| formula | symmetry | case | functional | theoretical energy gap [eV] | experimental value |
|---|---|---|---|---|---|
| zircon-type ZrSiO4 | - | - | HSE06 hybrid DFT | 6.49 | band gap 6.5 eV (body-centred tetragonal, approximate) |
| Br1 Ca2 H3 | P-3m1 | - | DD-r2SCANH with spin-orbit coupling | 3.45 | - |
| Mg8Ge8As12P3N | C2 | - | r2SCANh | 1.62 | - |
| Al7 In1 O44 Te16 | P1 | - | r2SCANh | 4.03 | - |
| stillwellite-type BaBAsO5 | - | - | HSE06 hybrid DFT | 5.85 | - |
| Ba3 Hf1 O15 Ta4 | Pc | - | HSE06 hybrid DFT | 3.87 | - |
| O5 Te2 | P21 | - | HSE06 hybrid DFT | 3.21 | - |
| Bi4 S1 Te5 | R-3m | - | rev-vdW-DF2 | 0.24 | - |
| orthorhombic GeS | Pnma | - | HSE06 with spin-orbit coupling | 1.68 | band gap 1.69 eV (orthorhombic layered alpha-GeS, 0 K, optical absorption) |
| Fe8RuSe15 | R3 | - | HSE06 hybrid DFT | 1.50 | - |
| As2 K2 Pt1 Se6 | P-3 | - | DD-r2SCANH with spin-orbit coupling | 1.42 | - |
| F3 Li1 Pb1 | R3c | - | r2SCAN meta-GGA | 4.85 | - |
| Ag2 Be1 Ge1 Se4 | I-42m | - | r2SCAN+rVV10 | 0.27 | - |
| Li1 N4 Re1 Sr2 | P21/m | - | HSE06 hybrid DFT | 2.86 | - |
| MgCd2Se3 | Cc | - | HSE06 hybrid DFT | 2.20 | - |
| Na1 P3 Sn3 | Pmc21 | - | HSE06 with spin-orbit coupling | 1.66 | - |
| iridarsenite (IrAs2) | - | - | HSE06 hybrid DFT | 1.42 | optical gap 1.0 eV (300 K, direct, approximate) |
| Pb15MgO16 | Cm | - | HSE06+D3 | 3.00 | - |
| TiSnO4 | I41md | - | TASK | 2.66 | - |
| Mo1 N4 Zn3 | Pmn21 | - | HSE06 hybrid DFT | 3.29 | - |
| Mg1 Zr3 | Pm-3m | - | r2SCAN meta-GGA | 0.00 | - |
| Ba8 Nb7 O28 Re1 | Cm | - | HSE06 hybrid DFT | 2.64 | - |
| GaVO4 | I-4 | - | DD-RSH-CAM with spin-orbit coupling | 7.98 | - |
| β-Zr | Im-3m | no spin | r2SCAN meta-GGA | 0.00 | Zr (β (bcc), Im-3m): band gap 0 eV (metallic, no gap) |